Computed values

- Cr2Pt in Fd-3m: HSE06 compression modulus 281 GPa
- triclinic BiGaSSe₃ in P1: LDA ΔH_f -0.31 eV per atom
- cubic RhHfLiGe in F-43m: HSE06 V/N 14.7 A^3/atom
- pyrite-type GeN₂ in Pa-3, at 5 GPa: DD-r2SCANH theoretical bandgap 4.33 eV
- orthorhombic MgSr in Pmma: r²SCAN V/N 37.0 A^3/atom
- monoclinic Ga₃Cd₃Sb₃SeS₂ in Cm: GGA-PBEsol (remark: doubtful: it relaxed to a cell whose proportions differ from the given one's by over 8%) S-wave velocity of the polycrystalline material 2.119 km s⁻¹, Debye characteristic temperature from elastic data 234.5 K
- orthorhombic VTaSi in Imma: MACE-MPA-0 (machine-learned potential) compression modulus 211 GPa
- orthorhombic Zn₅Ag₃ in Cmmm: GGA-PBEsol min. optical phonon freq. at Γ (imag. as negative) 47.51 cm-1, electron-phonon coupling constant λ 0.397, electronic mean free path at T = 300 K 16.36 nm
- MgHg3S4 in P-43m: PET-MAD-S 1.6 (machine-learned potential) min. optical phonon freq. at Γ (imag. as negative) 16.31 cm-1
- orthorhombic CaO₃ in Aea2, +0.5% biaxial strain in the (001) plane: LDA ΔE vs. the undeformed cell 0.274 meV per atom, average in-plane normal stress (+ tensile, − compressive) 0.746 GPa
- Al2S2ClBr in Cm, +2.4% biaxial strain in the (010) plane: HSE06+D3 distance from bromine to the furthest atom in its first coordination sphere 2.241 Å, (010) out-of-plane strain -0.255 %
- orthorhombic Zn₃CdTeSSe₂ in Amm2: r2SCAN+D3(BJ) theoretical bandgap 0.48 eV
- monoclinic Al₂GaScN₄ in Pm, -1% biaxial strain in the (100) plane: r²SCAN unit-cell edge length a 5.124 Å, cell length b 3.191 Å, cell length c 5.608 Å, ρ_calc 4.069 g/cm^3, mean nearest-neighbor separation 1.907 Å, shortest N–neighbor distance in the first coordination shell 1.841 Å
- CdI2-type SiS₂ in P-3m1, +2.25% uniaxial strain along [11-20]: PBEsol+D3 min. optical phonon freq. at Γ (imag. as negative) 232.7 cm-1
- hexagonal GaHf₄C₂Se in P-6m2: AM05 density of states N(E) averaged over approximately E_F ± 0.2 eV 0.210 states/eV per atom
- InGaP2 in Cmmm, at 1.5 GPa: r2SCAN+D3(BJ) (remark: without LO-TO splitting) highest optical phonon frequency at Γ 396 cm-1 [measured: InGaP2 (alloy, F-43m) at ambient pressure: highest zone-centre phonon 372 cm⁻¹ (infrared transmission)]
- cubic ordered Sr₀.₇₅Ca₀.₂₅O in Pm-3m, +0.5% uniaxial strain along [001]: HSE06 V/N 16.5 A^3/atom
- tetragonal SnPb₃SeTe₃ in P4/mmm, +3% biaxial strain in the (001) plane, other dimensions held: GFN1-xTB (tight binding) ΔE vs. the undeformed cell 45.82 meV per atom, average in-plane normal stress (+ tensile, − compressive) 8.116 GPa
- wurtzite ZnO in P63mc, +2% uniaxial strain along [11-20]: HSE06 theoretical smallest direct gap 2.481 eV, ΔE vs. the undeformed cell 1.916 meV per atom, uniaxial stress (tension positive) 2.583 GPa [measured: unstrained ZnO (P63mc): band gap 3.2 eV (300 K)]
- tetragonal SnCu₂GeTe₄ in I-42m: MACE-MPA-0 (machine-learned potential) V/N 31.9 A^3/atom
- zinc-blende InN: LAK theoretical bandgap 0.19 eV [measured: band gap 0.61 eV (zincblende, direct)]
- orthorhombic SnAu₂Cu₂Sc in Imm2: HSE06 V/N 17.4 A^3/atom
- tetragonal AlZnBO₄ in I-4: LDA+U electron effective mass m* 0.45 m0
- orthorhombic Hg₃CdSTe₃ in Amm2, +1.6% biaxial strain in the (001) plane, other dimensions held: Stillinger-Weber (force field) min. optical phonon freq. at Γ (imag. as negative) 42.50 cm-1
- cubic RhMoZrHf in F-43m: PET-OMat-S (machine-learned potential) compression modulus 166 GPa
- trigonal RhAgKRbH₆ in P3m1: r2SCAN+D3(BJ)-ATM+SOC (remark: doubtful) hole conductivity effective mass (directional harmonic mean) 1.532 m0
- cubic ZnRbCsSe in F-43m: r²SCAN V/N 37.3 A^3/atom
- cubic Cd₃BeSe₄ in P-43m: PBEsol+D3(BJ) ΔH_f -0.51 eV per atom
- orthorhombic AlInB₂P₄ in Pmm2, at 7.5 GPa: r²SCAN min. optical phonon freq. at Γ (imag. as negative) 84.67 cm-1
- rhombohedral Hg₆MgTe₇ in R3m, -0.8% uniaxial strain along [0001]: PET-MAD-S 1.6+D3(BJ) (machine-learned potential) ΔE vs. the undeformed cell 0.199 meV per atom, uniaxial stress (tension positive) -0.281 GPa
- trigonal InLuY₂Mg₂ in P-3m1, -0.75% biaxial strain in the (0001) plane: PET-OMAD-S (machine-learned potential) min. optical phonon freq. at Γ (imag. as negative) 69.48 cm-1
- orthorhombic Al₃TaNi₂ in Cmmm, on the lattice of Ti2TaAl3: HSE06 theoretical bandgap 0.00 eV